DFT results

## Ba2H2Te [I4/mmm]
DFT-HSE06 results
theoretical E_g (direct): 2.50 eV

## Cd5Se4S [P3m1], (11-21) surface
r2SCAN+rVV10 results
surface energy γ: 0.51 J/m^2

## monoclinic intermetallic Sc11Ni8Bi11(001) [No. 5]
DFT-r2SCAN results
r2SCAN energy change on adsorption of CH4 without dissociation: -0.18 eV

## CaHf2ZrN4 [P63/mmc]
the RPA on formation and cohesion (on r2SCAN's orbitals) results
cohesive energy in the random-phase approximation: 6.70 eV per atom

## FeGaO3 [R-3], (0001) surface
DFT-r2SCAN results
surface energy γ: 1.28 J/m^2

## BaCu2ThS4 [C2/m]
DFT-r2SCAN results
mass per unit volume: 5.45 g/cm3
energy above the convex hull of competing phases: 14 meV atom⁻¹
cohesive energy: 5.04 eV per atom

## ZrBi3 [P21/m]
r2SCAN+D4 results
formation energy per atom: -0.23 eV per atom

## Bi2MgCdZnBr12 [P312], Pb on Bi's site
the study of a defect (r2SCAN+rVV10, along one configuration coordinate) results
room-temperature spectral width of the acceptor emission: 0.41 eV
HR factor of the defect: 30.9

## rhombohedral intermetallic Fe2Sn [No. 166]
DFT-r2SCAN results
mass per unit volume: 8.22 g/cm3
energy above the convex hull of competing phases: 71 meV atom⁻¹
cohesive energy: 4.13 eV per atom
Fermi-level density of states: 0.36 per eV per atom

## orthorhombic hafnium tin nitride (Hf2SnN4) [No. 74]
DFT-r2SCAN results
modulus of rigidity: 91 GPa
elastic modulus (E): 239 GPa

## Al2GeO5 [P-1], (001) surface
DFT-r2SCAN results
surface energy γ: 1.72 J/m^2

## monoclinic K2C2O4·H2O [No. 15]
r2SCAN+rVV10 results
modulus of rigidity: 12 GPa
elastic modulus (E): 33 GPa

## orthorhombic LiCd2InSe2S2 [No. 26]
DFT-HSE06 results
theoretical E_g (direct): 1.94 eV

## monoclinic silver copper oxide (AgCu2O4) [No. 4]
DFT-r2SCAN results
modulus of rigidity: 46 GPa
elastic modulus (E): 119 GPa

## cubic intermetallic PdPtIn2(331) [No. 225]
r2SCAN+rVV10 results
surface energy γ: 1.21 J/m^2

## rhombohedral manganese titanium oxide (MnTi3O6) [No. 148]
DFT-r2SCAN results
average volume per atom: 10.6 Å³/atom

## orthorhombic lithium holmium tin telluride (LiHoSn2Te4) [No. 65]
DFT-r2SCAN results
average volume per atom: 30.9 Å³/atom

## monoclinic SrY2Al2Ge2Te3 [No. 8]
r2SCAN+rVV10 results
formation energy per atom: -1.08 eV per atom

## Cs3NaCd4Te6 [F222]
r2SCAN+rVV10 results
average volume per atom: 38.0 Å³/atom

## orthorhombic potassium scandium sulfide (KSc3S5) [No. 62]
r2SCAN+rVV10 results
modulus of rigidity: 27 GPa
elastic modulus (E): 67 GPa

## TlAgO2 [R-3m]
DFT-r2SCAN results
average volume per atom: 16.3 Å³/atom

## cubic intermetallic TaNi4Zn [No. 216]
DFT-r2SCAN results
formation energy per atom: -0.22 eV per atom

## rhombohedral Cs2Li2Ge4Ta2O15 [No. 155]
DFT-r2SCAN results
mass per unit volume: 4.98 g/cm3
energy above the convex hull of competing phases: 76 meV atom⁻¹
cohesive energy: 5.41 eV per atom

## monoclinic rubidium iridium gold antimonide (Rb6IrAu5Sb4) [No. 10]
r2SCAN+rVV10 results
theoretical band-gap energy: 0.51 eV

## orthorhombic hafnium silver nitride (Hf2AgN) [No. 63]
DFT-r2SCAN results
formation energy per atom: -1.00 eV per atom

## beta-Ga2Se3
DFT-HSE06 results
theoretical band-gap energy: 2.12 eV
experimental value: band gap 2.04 eV (β, 77 K, indirect, electroabsorption)

## rhombohedral lanthanum chromium cobalt silicide (La2Cr2Co12Si3) [No. 166]
DFT-r2SCAN results
mass per unit volume: 7.86 g/cm3
energy above the convex hull of competing phases: 171 meV atom⁻¹
cohesive energy: 4.60 eV per atom
Fermi-level density of states: 1.15 per eV per atom

## triclinic lithium strontium bromide (Li2SrBr4) [No. 2], ion: Mn2+, site: Sr
a hybrid's calculation of manganese's light (HSE06 ΔSCF on r2SCAN+U's structure, scaled to measurement) results
Mn²⁺ emission energy: 2.14 eV

## orthorhombic calcium osmium oxide (Ca15OsO16) [No. 63]
DFT-r2SCAN results
average volume per atom: 13.4 Å³/atom

## orthorhombic zinc vanadium oxide (Zn2VO4) [No. 74]
DFT-r2SCAN results
largest atom-resolved magnetic moment: 0.77 μB
magnetisation μ_0M: 0.00 T
energetic preference for ferromagnetism over the lowest-lying alternative ordering: -16 meV per magnetic atom

## monoclinic Ti2ClF7 [No. 15]
DFT-r2SCAN results
magnetic moment: 0.00 μB/atom

## cubic BaGe2Se5 [No. 227]
r2SCAN+rVV10 results
magnetic moment: 0.00 μB/atom